Calculated properties

DFT-HSE06 gives Zn₂SiSe₄ (space group I4̄2m) a volume of 24.3 Å³/atom.
DFT-r2SCAN predicts that Er₂GeO₅ (space group P2₁/c) has a volume of 13.1 Å³/atom.
DFT-HSE06 predicts that Cd₂B₂O₅ (space group P1̄) has a volume of 11.8 Å³/atom. In experiments on it, the volume is 11.68 Å³/atom (293 K, diffraction).
DFT-r2SCAN predicts that Th₂Pt₃Al₅ (space group Cmc2₁) has a volume of 19.1 Å³/atom.
DFT-r2SCAN predicts that TiTa5C6 (space group C2/m) has a volume of 11.0 Å³/atom.
DFT-r2SCAN gives ordered Mg₀.₂Cd₀.₈O (space group P3m1) a volume of 15.4 Å³/atom.
DFT-HSE06 predicts that Bi2O2(SO4) (space group P21/c) has a volume of 16.1 Å³/atom.
DFT-HSE06 predicts that Ag₂CuAsO₄ (space group P1) has a volume of 14.2 Å³/atom.
DFT-PBEsol predicts that HoNiCu₄ (space group P6̄m2) has a volume of 13.8 Å³/atom.
DFT-r2SCAN gives Th3Cd2C (space group Cmmm) a volume of 25.6 Å³/atom.
DFT-r2SCAN gives Ca₃Al₂O₆ (space group R3̄) a volume of 13.6 Å³/atom. In experiments on Ca3Al2O6 (Pm-3m), the volume is 13.43 Å³/atom (diffraction).
r2SCAN+rVV10 predicts that TbScS₃ (space group Pnma) has a volume of 21.1 Å³/atom.
r2SCANh gives Al₅Sb₃Te₃ (space group Pmm2) a volume of 30.9 Å³/atom.
r2SCAN+rVV10 predicts that Cd₄BeTe₅ (space group I4̄) has a volume of 31.7 Å³/atom.
DFT-r2SCAN predicts that Zr3RhN (space group Cmcm) has a volume of 16.9 Å³/atom.
DFT-r2SCAN predicts that Y₂Pt₃Ge₅ (space group Cmc2₁) has a volume of 18.3 Å³/atom.